compound; space group; system; functional; result; lab value
monoclinic W₃MoTe₈; #6; uniaxial strain ∥ [001]: +2.25%; r²SCAN; density of states within about 0.4 eV of the Fermi level 0.253 states/eV per atom; -
monoclinic Pt₃S₂Se₄; #8; uniaxial strain ∥ [001]: +2%; GGA-PBE; density of states within about 0.2 eV of the Fermi level 0.171 states/eV per atom; -
tetragonal Ag₂Hg; #139; -; PET-OMAD-S (machine-learned potential); "shear modulus (Hill average) 21.46 GPa; Young's modulus (Hill average) 59.73 GPa; energy relative to the P6/mmm structure -67.03 meV/atom; Poisson's ratio (Hill average) 0.391; longitudinal speed of sound in a polycrystal 3.062 km/s; transverse speed of sound in a polycrystal 1.294 km/s"; -
NbWS4; P-6m2; -; PBE+D3(BJ); lowest optical phonon at the zone centre (negative if imaginary) 27.86 cm⁻¹; -
trigonal CuZn₃O₄; #156; -; BLYP; net magnetic moment 0.02 μB per atom; -
WMoSe4; P-6m2; -; HSE; theoretical band gap 1.22 eV; Mo0.5W0.5Se2 (monolayer, P63/mmc): optical gap = 1.63 eV (monolayer, 12 K, photoluminescence)
orthorhombic GeSiO₄; #65; uniaxial strain ∥ [100]: -2.4%; r²SCAN; volume 8.4 Å³ per atom; -
rhombohedral Ge₂SnTiO₆; #160; -; MACE-MPA-0 (machine-learned potential); "elastic constant C44 15.16 GPa; Poisson's ratio (Hill average) 0.372; longitudinal speed of sound in a polycrystal 4.760 km/s; transverse speed of sound in a polycrystal 2.150 km/s; elastic Debye temperature 303.6 K"; -